Rb3K(BF4)4 (space group Pm) by G0W0 with the Bethe-Salpeter equation (from r2SCAN) -> theoretical G0W0+BSE optical gap 11.70 eV, G0W0-BSE energy of the first direct exciton 11.71 eV, theoretical binding energy of the exciton associated with the optical gap 1.80 eV
triclinic BeMg4Si5F30 (space group P1, triclinic) by G0W0 with the Bethe-Salpeter equation (from r2SCAN) -> theoretical G0W0+BSE optical gap 11.80 eV, G0W0-BSE energy of the first direct exciton 11.80 eV, theoretical binding energy of the exciton associated with the optical gap 1.53 eV
stishovite (silica) (space group P4_2/mnm, tetragonal) by G0W0 with the Bethe-Salpeter equation (from r2SCAN) -> theoretical G0W0+BSE optical gap 8.68 eV, G0W0-BSE energy of the first direct exciton 8.68 eV, theoretical binding energy of the exciton associated with the optical gap 0.46 eV [experiment: optical gap = 8.75 eV (single crystal, 290 K, optical absorption threshold)]
rhombohedral LiBa2AlB2F14 (space group R3, rhombohedral) by G0W0 with the Bethe-Salpeter equation (from r2SCAN) -> theoretical G0W0+BSE optical gap 10.95 eV, G0W0-BSE energy of the first direct exciton 11.01 eV, theoretical binding energy of the exciton associated with the optical gap 1.74 eV
monoclinic Cs5GeO3N2H3 (space group C2/m, monoclinic) by G0W0 with the Bethe-Salpeter equation (from r2SCAN) -> theoretical G0W0+BSE optical gap 3.21 eV, G0W0-BSE energy of the first direct exciton 3.22 eV, theoretical binding energy of the exciton associated with the optical gap 0.71 eV
NaScGeS4 (space group Pnma) by G0W0 with the Bethe-Salpeter equation (from r2SCAN) -> theoretical G0W0+BSE optical gap 2.98 eV, G0W0-BSE energy of the first direct exciton 2.98 eV, theoretical binding energy of the exciton associated with the optical gap 0.46 eV
C16H8N4Se (space group P21) by G0W0 with the Bethe-Salpeter equation (from r2SCAN) -> theoretical G0W0+BSE optical gap 0.67 eV, G0W0-BSE energy of the first direct exciton 0.69 eV, theoretical binding energy of the exciton associated with the optical gap 0.46 eV
orthorhombic Ac2NI3 (space group Pbcn, orthorhombic) by G0W0 with the Bethe-Salpeter equation (from r2SCAN) -> theoretical G0W0+BSE optical gap 3.86 eV, G0W0-BSE energy of the first direct exciton 3.88 eV, theoretical binding energy of the exciton associated with the optical gap 0.35 eV
LiBe4In4Al5Si6N20 (space group Pc) by G0W0 with the Bethe-Salpeter equation (from r2SCAN) (remark: estimated for the indirect exciton, with the direct one at 4.87 eV) -> theoretical G0W0+BSE optical gap 4.70 eV
MgBO2F (space group Pca21) by G0W0 with the Bethe-Salpeter equation (from r2SCAN) -> theoretical G0W0+BSE optical gap 7.96 eV, G0W0-BSE energy of the first direct exciton 7.96 eV, theoretical binding energy of the exciton associated with the optical gap 1.86 eV
Sc2GeSe4 (space group Fd-3m) by G0W0 with the Wannier-Mott model (from r2SCAN) (remark: with the binding by the Wannier-Mott model) -> theoretical G0W0+BSE optical gap 1.36 eV, G0W0-BSE energy of the first direct exciton 1.40 eV
chalcopyrite lithium aluminum telluride by G0W0 with the Wannier-Mott model (from r2SCAN) (remark: with the binding by the Wannier-Mott model) -> theoretical G0W0+BSE optical gap 3.70 eV
KBC2O6 (space group C2) by G0W0 with the Bethe-Salpeter equation (from r2SCAN) (remark: estimated for the indirect exciton, with the direct one at 6.27 eV) -> theoretical G0W0+BSE optical gap 5.76 eV
orthorhombic lithium indium diselenide by G0W0 with the Wannier-Mott model (from r2SCAN) (remark: with the binding by the Wannier-Mott model) -> theoretical G0W0+BSE optical gap 3.06 eV [experiment: band gap = 2.83 eV (300 K, UV-vis-NIR transmission)]
tetragonal LiSiBO4 (space group I-4, tetragonal) by G0W0 with the Bethe-Salpeter equation (from r2SCAN) (remark: estimated for the indirect exciton, with the direct one at 9.61 eV) -> theoretical G0W0+BSE optical gap 9.06 eV
alpha-silver metavanadate by G0W0 with the Bethe-Salpeter equation (from r2SCAN) -> theoretical G0W0+BSE optical gap 2.75 eV, G0W0-BSE energy of the first direct exciton 2.76 eV, theoretical binding energy of the exciton associated with the optical gap 0.52 eV
triclinic C20H18O2N4 (space group P-1, triclinic) by G0W0 with the Bethe-Salpeter equation (from r2SCAN) (remark: estimated for the indirect exciton, with the direct one at 1.96 eV) -> theoretical G0W0+BSE optical gap 1.71 eV
monoclinic C5H5N3S3 (space group C2/c, monoclinic) by G0W0 with the Bethe-Salpeter equation (from r2SCAN) -> theoretical G0W0+BSE optical gap 2.70 eV, G0W0-BSE energy of the first direct exciton 2.77 eV, theoretical binding energy of the exciton associated with the optical gap 1.55 eV, first singlet exciton binding energy using G0W0 levels 1.55 eV